Simulation summary

WScP<sub>2</sub> (space group P6<sub>3</sub>/mmc, no. 194) by r²SCAN+rVV10 -> density 7.41 g/cm³, energy above competing phases 307 meV/atom, cohesive energy 5.69 eV/atom, states at Fermi level 0.71 per eV per atom
Pd<sub>5</sub>CoGe<sub>3</sub> (space group Amm2, no. 38), (131) face by DFT-r2SCAN -> surface energy 1.2 J/m²
Th<sub>5</sub>AsP<sub>3</sub> (space group Cm, no. 8) by DFT-HSE06 -> formation energy -1.5 eV per atom
Fe4Pt3O12 (space group P63/mmc) by r²SCAN+U -> density 7.70 g/cm³, energy above competing phases 142 meV/atom
W<sub>2</sub>Ti<sub>2</sub>C<sub>3</sub> (space group R-3m, no. 166), (01-18) face by DFT-r2SCAN -> surface energy 2.3 J/m²
VOSe (space group C2/m) by r²SCAN+rVV10 -> density 4.98 g/cm³, energy above competing phases 75 meV/atom, cohesive energy 5.21 eV/atom, states at Fermi level 0.12 per eV per atom
La8Zr5Tc3O28 (space group R-3m) by DFT-r2SCAN -> bulk modulus 176 GPa
AuCu<sub>3</sub>Te<sub>2</sub> (space group I4<sub>1</sub>32, no. 214) by r²SCAN+rVV10 -> formation energy 0.1 eV per atom
MoRuAl<sub>2</sub>Se<sub>6</sub> (space group P-1, no. 2), non-spin-polarized by r²SCAN+rVV10 -> calculated least direct gap 0.52 eV
ZnY<sub>2</sub>GeO<sub>6</sub> (space group P-1, no. 2) by DFT-r2SCAN -> density 5.07 g/cm³, energy above competing phases 49 meV/atom, cohesive energy 5.88 eV/atom
Sn<sub>5</sub>GaSr (space group Cmc2<sub>1</sub>, no. 36) by DFT-r2SCAN -> density 5.89 g/cm³, energy above competing phases 12 meV/atom, cohesive energy 3.26 eV/atom, states at Fermi level 0.02 per eV per atom
ZrRu2O7 (space group P21/c) by r²SCAN+rVV10 -> volume 11 Å³ per atom
Fe<sub>2</sub>ThGeC (space group P4mm, no. 99) by PBEsol+DMFT at 600 K with a fixed double counting, paramagnetic -> paramagnet's gap by DMFT 0.0 eV, mass enhancement by DMFT 1.80, electronic heat capacity coefficient γ by DMFT, per formula unit 13.6 mJ/(mol K²), largest instantaneous local moment along one axis by DMFT 1.98 μB, paramagnet's largest lasting local moment along one axis by DMFT 0.70 μB
PtCo<sub>2</sub>Sc (space group Pm, no. 6) by DFT-r2SCAN (remark: the magnetic order is undecided) -> largest atomic moment 1.96 μB, magnetisation 0.71 T, size of the spin polarisation at Fermi level 38 %, lead of parallel spins over the best other order 0.0 meV per magnetic atom
Mn<sub>2</sub>Nb (space group I4/mmm, no. 139), (103) face by r²SCAN+rVV10 -> work function 4.5 eV
BaNi2SiO6 (space group P21/m) by r²SCAN+U -> formation energy -2.1 eV per atom
PbSe<sub>3</sub> (space group P-42<sub>1</sub>m, no. 113) by DFT-r2SCAN -> density 7.06 g/cm³, energy above competing phases 115 meV/atom, cohesive energy 2.82 eV/atom
Mo<sub>2</sub>SrO<sub>4</sub> (space group P4/mmm, no. 123) by r²SCAN+rVV10 -> volume 12 Å³ per atom
Co<sub>2</sub>O<sub>5</sub>P (space group C2/c, no. 15), transition: Néel by r²SCAN+U fit to orders, Monte Carlo -> Néel temperature by the fit to orders 296 K
MnTa<sub>2</sub>Mg (space group Fm-3m, no. 225), non-spin-polarized by DFT-r2SCAN -> density 11.56 g/cm³, cohesive energy 4.79 eV/atom, states at Fermi level 0.908 per eV per atom
Al<sub>2</sub>Pt<sub>5</sub>La (space group I4/mmm, no. 139) by DFT-r2SCAN -> formation energy -1.1 eV per atom
La<sub>4</sub>AsO<sub>2</sub> (space group Pnma, no. 62) by r²SCAN+rVV10 -> density 7.00 g/cm³, energy above competing phases 117 meV/atom, cohesive energy 5.86 eV/atom, states at Fermi level 0.40 per eV per atom
TiBaCs<sub>2</sub>S<sub>5</sub> (space group P2<sub>1</sub>, no. 4), (001) face by r²SCAN+rVV10 -> surface energy 0.2 J/m²
RhPS (space group Pca2<sub>1</sub>, no. 29) by r²SCAN+rVV10 -> net magnetic moment 0.0 μB per atom
Cr<sub>5</sub>B<sub>4</sub> (space group P4/m, no. 83) by DFT-r2SCAN -> net magnetic moment 0.3 μB per atom
Mn<sub>5</sub>Si<sub>3</sub>C (space group P6<sub>3</sub>/mcm, no. 193), (10-11) face by DFT-r2SCAN -> surface energy 1.7 J/m²
VBiSiO<sub>6</sub> (space group P-1, no. 2) by r²SCAN+rVV10 -> calculated band gap 2.7 eV
CoFe<sub>3</sub>Hf<sub>2</sub> (space group R-3m, no. 166) by DFT-r2SCAN -> shear modulus 88 GPa, Young's modulus 224 GPa
AlBe<sub>2</sub>LiO<sub>4</sub> (space group R-3m, no. 166) by DFT-r2SCAN -> formation energy -2.9 eV per atom
CsGeI3 (space group P212121) by DFT-r2SCAN -> volume 44 Å³ per atom [experiment: CsGeI3 (R3m): volume 42.79 Å³/atom (293 K, diffraction)]
NaSrCd<sub>2</sub>GeBi (space group P2<sub>1</sub>/m, no. 11) by r²SCAN+rVV10 -> bulk modulus 41 GPa
TaHf<sub>2</sub>MnN<sub>5</sub> (space group P1, no. 1) by DFT-r2SCAN -> volume 13 Å³ per atom